At the LDA level, Mo1 S6 Sr2 Ti1 (No. 87) shows a calculated bandgap of 0.0 eV.

According to PBE+U, F6 K1 Rb1 V1 (No. 4) has a cell volume per atom of 17 Å³ per atom.

Experimentally, O4 Ta1 Y1 (C2/c) has a band gap of 5.0 eV (transmittance). According to GW (G0W0@PBE), O4 Ta1 Y1 (No. 115) has a calculated lowest direct bandgap of 4.232 eV.

At the HSE06@PBE level, Na2ZnSiO4 (C2221) shows a calculated lowest direct bandgap of 5.146 eV.

At the PBE level, Ca1 Cd3 O6 Zn2 (No. 156) shows a formation enthalpy of -1.4 eV per atom.

According to PBE, TiSiC2 (P3m1) (-3% uniaxial strain along [0001], other dimensions held) has a calculated bandgap of 1.2 eV.

According to PBE, Ag1 O3 Te1 Tl1 (No. 45) has an average electron effective mass of 0.57 m_e.

At the PBE+D3(BJ) level, Bi1 O2 Te1 Y1 (No. 107) (+2.4% uniaxial deformation along [100]) shows a wavenumber of the lowest-lying optical phonon at the Brillouin zone centre (negative if imaginary) of 53.25 cm⁻¹.